Calculated properties

Within PET-MAD-S 1.6 (machine-learned potential), HISe<sub>2</sub>Y<sub>2</sub> [Pmm2] ((010) biaxial strain, ε = -3%) is found to have an average volume per atom of 23.6 Å3/atom. Within rev-vdW-DF2, PbS<sub>2</sub>Sn [Pmc2<sub>1</sub>] is found to have an average volume per atom of 25.4 Å3/atom. ordered Si<sub>0.5</sub>Ge<sub>0.5</sub> [P3m1] (at p = 3 GPa) was studied in GFN1-xTB (tight binding), where its average volume per atom equals 22.3 Å3/atom. Within vdW-DF2, MoS<sub>4</sub>Sn [P-6m2] is found to have an average volume per atom of 22.6 Å3/atom. La2LuAl3O9 [Cmmm] (at 6 GPa) was studied in PET-OMat-S (machine-learned potential), where its average volume per atom equals 10.4 Å3/atom. Within MACE-MPA-0 (machine-learned potential), Al<sub>2</sub>F<sub>9</sub>In [P4/mmm] is found to have an average volume per atom of 14.5 Å3/atom. Within PBE+rVV10L, InAlAsSb [P3m1] is found to have an average volume per atom of 29.5 Å3/atom. Within PET-OMat-S (machine-learned potential), CuO<sub>4</sub>Y<sub>2</sub> [I4/mmm] (at p = 8 GPa) is found to have an average volume per atom of 11.9 Å3/atom. Within DFT (r2SCAN), CsLiAu2Cl6 [I-4m2] (at 1.5 GPa) is found to have an average volume per atom of 27.2 Å3/atom. ordered Hf<sub>0.5</sub>Ti<sub>0.5</sub>Si [R-3m] was studied in DFT (PBE), where its average volume per atom equals 17.8 Å3/atom. Experiment gives NiZr2 (I4/mcm) a volume of 18.47 Å³/atom (diffraction). Within DFT (PBEsol), CuAl2-type NiZr<sub>2</sub> is found to have an average volume per atom of 17.7 Å3/atom. C<sub>7</sub>HfSi<sub>6</sub> [R3m] was studied in DFT (PBE), where its average volume per atom equals 11.2 Å3/atom. Within vdW-DF2, CuSbSr [P6<sub>3</sub>/mmc] ((0001) biaxial strain, ε = +2%) is found to have an average volume per atom of 29.7 Å3/atom. As measured, YIr2Si2 (P4/nmm) has a volume of 16.12 Å³/atom (293 K, diffraction). YIr2Si2 [I4/mmm] was studied in SCAN, where its average volume per atom equals 16.0 Å3/atom. PbRu3O8 [C2/m] (-3% uniaxial strain along [001]) was studied in DFT (PBEsol), where its average volume per atom equals 11.3 Å3/atom. In experiments on ZrTe (Pnma), the volume is 24.20 Å³/atom (293 K, diffraction). Within DFT (PBE), MnP-type ZrTe [Pnma] is found to have an average volume per atom of 24.6 Å3/atom.